DFT results

| crystal | space group | method | remark | volume [Å³ per atom] | observed |
|---|---|---|---|---|---|
| SnSi3O8 | P2/m, No. 10 | SevenNet-0 (machine-learned potential) | - | 9 | - |
| CdHgS2 | Pca21, No. 29 | PBEsol | - | 25 | - |
| zinc-blende InSb | - | PBE | - | 37 | volume 34.12 Å³/atom (diffraction) |
| HfTi5Cr2N8 | I4/mmm | r2SCAN | not the ground state | 10 | - |
| InGaS3 | R3c, No. 161 | r2SCAN+D3(BJ) | - | 20 | - |
| GeSiO4 | Cmmm | PBEsol | - | 9 | - |
| alpha-quartz SiO2 | P3121 | PBE | - | 13 | volume 12.56 Å³/atom (diffraction) |
| Al2InB3Sb5As | P1, No. 1 | PET-OMat-S (machine-learned potential) | - | 24 | - |
| A15 Nb3Al | - | TPSS | - | 17 | - |
| Si3As3N | P63/m | r2SCAN | - | 20 | - |
| ScInN2 | C2/m | LDA | - | 12 | - |
| Sc4InGaAl2O12 | R3 | PBE | - | 11 | - |
| K2BiNbO6 | Fm-3m, No. 225 | r2SCAN | - | 14 | - |
| HfZr3C2Si2 | Pm, No. 6 | r2SCAN | - | 15 | - |
| Sn3SiGe4 | P-43m, No. 215 | r2SCAN | - | 27 | - |
| tetragonal SrTiO3 | I4/mcm, No. 140 | rigid-ion Morse (force field) | doubtful | 12 | volume 11.84 Å³/atom (diffraction) |